formula & symmetry & system & method & total magnetic moment per atom [Bohr magnetons per atom] & lab value \\
\hline
MnSbO3 & C2/c & spins ferromagnetic & DFT-HSE06 & 0.80 & - \\
Ca5Cr2Hg & No. 72 & - & DFT-PBE & 0.00 & - \\
CrNbCSi & No. 160 & -0.8% biaxial strain in the (0001) plane & vdW-DF-cx & 0.08 & - \\
VNbO4 & No. 51 & - & DFT-PBEsol & 0.27 & - \\
Ni3Zn & No. 221 & - & r²SCAN+rVV10 & 0.37 & - \\
EuGaO3 & C2/m & -0.8% uniaxial strain along [100] & DFT-HSE06 & 1.20 & - \\
CuCo2MnGe2 & P-3m1 & - & DFT-PBEsol & 0.60 & - \\
Ba2RuNbO6 & No. 123 & +3% biaxial strain in the (001) plane & DFT-r2SCAN & 0.13 & - \\
LaCrGe3 & No. 194 & - & SCAN & 0.35 & saturation moment per atom 0.25 μB (hexagonal) \\
RbMnB3F12 & No. 8 & - & DFT-r2SCAN & 0.29 & - \\
ZnNi2O4 & No. 74 & - & DFT-PBEsol & 0.12 & - \\
L10 NiFe & - & - & optB88-vdW & 1.60 & Fe0.5Ni0.5 (alloy, Fm-3m): saturation moment per atom 1.69 μB (experimental value quoted from Swartzendruber et al.) \\